PbSe [Cmcm], sheet, 1 layer
functional: HSE06@PBE
ionization energy: 4.8 eV

chalcopyrite InCuSe2 (110), film thickness 4.1 Å
functional: r²SCAN
ionization energy: 5.4 eV
experimental value: InCuSe2 (I-42d): ionisation energy = 5.65 eV (single crystal, (011) face, photoelectron spectroscopy)

PbICl, sheet
functional: revPBE
remark: doubtful
ionization energy: 6.6 eV

MoSeTe [P-3m1], sheet, 1 layer
functional: PBE+D3(BJ)
remark: doubtful
ionization energy: 5.5 eV

Al3NAs2 [I-4m2], (100) surface, 9.4 Å film
functional: HSE06@PBE
ionization energy: 5.1 eV

vacancy-ordered double perovskite Cs2PbCl6 [Fm-3m], (110) surface, 7.7 Å film
functional: PBE
ionization energy: 7.3 eV

InAlSc4N6 (010) [Pmmn], film thickness 9.4 Å
functional: PBE
ionization energy: 3.5 eV

ordered Mg0.5Zn0.5O (010) [Pmc2_1], film thickness 5.6 Å
functional: PBEsol
ionization energy: 5.5 eV

Cd5SSe2Te2 [R3m], (11-20) surface, 6.7 Å film
functional: PW91
ionization energy: 5.6 eV

MgZnCl4 [C2/m], sheet, 2 layers
functional: HSE06@PBE
ionization energy: 8.9 eV

hexagonal diamond Si (10-10), slab thickness 13.3 Å, H-passivated
functional: BLYP
ionization energy: 4.4 eV

SnS2, V(S) (q = 0) in a sheet, simulation box of 36 atoms
functional: HSEsol
remark: doubtful
ionization energy: 6.4 eV

In2Ba3O6 (101) [I4/mmm], film thickness 4.1 Å
functional: vdW-DF2
ionization energy: 4.5 eV

alpha-TiCl3 [R-3], isolated sheet, layer count 2
functional: r2SCAN+D3(BJ)
ionization energy: 5.6 eV

zinc-blende InAs [F-43m], (110) surface, 8.8 Å film
functional: LDA
ionization energy: 5.0 eV
experimental value: ionisation energy = 5.37 eV (single crystal, (110) face, 1x1 surface)

AuYGe (11-20) [P6_3mc], film thickness 8.9 Å
functional: PBE
ionization energy: 3.8 eV

zinc-blende ZnS [F-43m], (110) surface, 11.4 Å film
functional: HSE06@PBE
ionization energy: 6.9 eV
experimental value: ionisation energy = 7.5 eV ((110) face, photoemission)

HfSnO4 [P21/c], (001) surface, 5.3 Å film
functional: LDA
ionization energy: 7.1 eV

ordered In0.5Ga0.5P0.5As0.5 (010) [Cm], film thickness 10.2 Å
functional: PBE
ionization energy: 5.0 eV

ordered Ge0.5Si0.5O2 (100) [P2_1], film thickness 4.4 Å
functional: RPBE
ionization energy: 7.8 eV

ordered In0.5Al0.5P0.5Sb0.5 (11-20) [P3m1], film thickness 6.4 Å
functional: PBE
ionization energy: 4.9 eV

ordered Hg0.5Zn0.5Se0.5Te0.5 (11-20) [P3m1], film thickness 6.4 Å
functional: PBEsol
ionization energy: 5.4 eV

ordered Si0.5Ge0.5 (11-20) [P3m1], slab thickness 5.9 Å, H-passivated
functional: PBE
ionization energy: 4.7 eV

BiSb5Te9 [Cm], isolated sheet, layer count 2
functional: r2SCAN+D3(BJ)-ATM
ionization energy: 4.9 eV

PbSiCTe, isolated sheet
functional: SCAN
remark: doubtful
ionization energy: 4.4 eV

PbSiGe2 (11-20) [R3m], film thickness 4.2 Å
functional: PBE
ionization energy: 4.5 eV

wurtzite CuCl (10-10), film thickness 12.9 Å
functional: PBEsol
ionization energy: 5.4 eV

Cd2AsCl (11-20) [P3m1], film thickness 4.4 Å
functional: WC
ionization energy: 5.6 eV

AlInMgO4 (11-20) [R3m], film thickness 6.6 Å
functional: PBEsol
ionization energy: 5.9 eV

Al2GaP2As [Imm2], (010) surface, 3.9 Å film
functional: RPBE+D3
ionization energy: 5.4 eV

KCsS (110) [F-43m], film thickness 13.7 Å
functional: HSE06@PBE
ionization energy: 3.9 eV

NaS2 [I-42d], (110) surface, 10.3 Å film
functional: PBE
ionization energy: 5.4 eV